Calculations on Zn2InCr3S8 [R-3m] with HSE06, on the structure from r2SCAN, of the electrons alone, at long wavelengths yield a birefringence of 0.073 and an index of refraction (n) of 2.670. With HSE06, on the structure from r2SCAN+U, of the electrons alone, at long wavelengths, we obtain for VMg2O3 [No. 71] a birefringence of 0.100 and an index of refraction (n) of 1.921. With HSE06, on the structure from r2SCAN+U, of the electrons alone, at long wavelengths, we obtain for CoCu2SiO5 [No. 12] a birefringence of 0.077 and an index of refraction (n) of 1.895. Calculations on HfCa2O4 [No. 55] with r2SCAN, of the electrons alone, at long wavelengths yield a birefringence of 0.081 and an index of refraction (n) of 1.934. With r2SCANh, of the electrons alone, at long wavelengths, we obtain for Al2Mg3N4 [No. 15] a birefringence of 0.055 and an index of refraction (n) of 2.078. With r2SCAN, of the electrons alone, at long wavelengths, we obtain for ordered Cd0.8Zn0.2S [No. 160] a birefringence of 0.016 and an index of refraction (n) of 2.348. With HSE06, of the electrons alone, at long wavelengths, we obtain for huanzalaite (magnesium tungstate) a birefringence of 0.181 and an index of refraction (n) of 1.972. When it is measured, the refractive index is 1.988 (at 633 nm, least principal value, prism coupler). With r2SCANh, of the electrons alone, at long wavelengths, we obtain for β-lutetium pyrosilicate a birefringence of 0.058 and an index of refraction (n) of 1.735. Experiment gives Lu2Si2O7 (C2/m) a refractive index of 1.74 (Ce-doped). With HSE06, of the electrons alone, at long wavelengths, we obtain for Ti3Sr2O8 [No. 65] a birefringence of 0.173 and an index of refraction (n) of 2.296. Calculations on wurtzite-derived zinc titanium nitride with r2SCAN, of the electrons alone, at long wavelengths yield a birefringence of 0.092 and an index of refraction (n) of 2.691. With HSEsol, of the electrons alone, at long wavelengths, we obtain for Pb2HgO2Cl2 [C2/m] a birefringence of 0.081 and an index of refraction (n) of 2.166. Calculations on CuZn2AlTe4 [I-42m] with r2SCAN, of the electrons alone, at long wavelengths yield a birefringence of 0.005 and an index of refraction (n) of 2.868. With r2SCANh, of the electrons alone, at long wavelengths, we obtain for K5Li3Ti8O40As8 [No. 1] a birefringence of 0.110 and an index of refraction (n) of 1.799. Calculations on K2Sb4O11 [No. 12] with r2SCANh, of the electrons alone, at long wavelengths yield a birefringence of 0.076 and an index of refraction (n) of 1.721. Calculations on NbTaO2N2 [No. 12] with r2SCAN, of the electrons alone, at long wavelengths yield a birefringence of 0.263 and an index of refraction (n) of 2.694. Calculations on Ga27As25N2 [No. 1] with r2SCAN, of the electrons alone, at long wavelengths yield a birefringence of 0.018 and an index of refraction (n) of 3.485. Calculations on orthorhombic GeS2 [Fdd2] with r2SCAN, of the electrons alone, at long wavelengths yield a birefringence of 0.197 and an index of refraction (n) of 2.200. In the lab, it shows a refractive index of 2.3 (orthorhombic, single crystal, greatest principal value, yellow light). Calculations on MgBeGe2P4 [I-4] with B3LYP, of the electrons alone, at long wavelengths yield a birefringence of 0.068 and an index of refraction (n) of 2.953. With PBE0, of the electrons alone, at long wavelengths, we obtain for magnesium hafnate [No. 148] a birefringence of 0.118 and an index of refraction (n) of 1.883. With r2SCAN, of the electrons alone, at long wavelengths, we obtain for chalcopyrite silver gallium telluride a birefringence of 0.034 and an index of refraction (n) of 3.160. In the lab, AgGaTe2 (I-42d) shows a size of the birefringence of 0.038 (at 1300 nm) and a refractive index of 3.3 (chalcopyrite). Calculations on Zn2MgN2 [No. 164] with r2SCAN, of the electrons alone, at long wavelengths yield a birefringence of 0.108 and an index of refraction (n) of 2.688. Calculations on ordered Ga1.5Al0.5O3 [No. 148] with r2SCANh, of the electrons alone, at long wavelengths yield a birefringence of 0.025 and an index of refraction (n) of 1.899. With HSE06, of the electrons alone, at long wavelengths, we obtain for Al2Si2O7 [No. 12] a birefringence of 0.046 and an index of refraction (n) of 1.689. When Al2Si2O7 (high-pressure phase) is measured, the refractive index is 1.757 (at 589 nm, mean index, synthesised above about 100 kbar, possible OH content). Calculations on CdIn2Se4 [I-42m] with r2SCAN, of the electrons alone, at long wavelengths yield a birefringence of 0.042 and an index of refraction (n) of 2.608.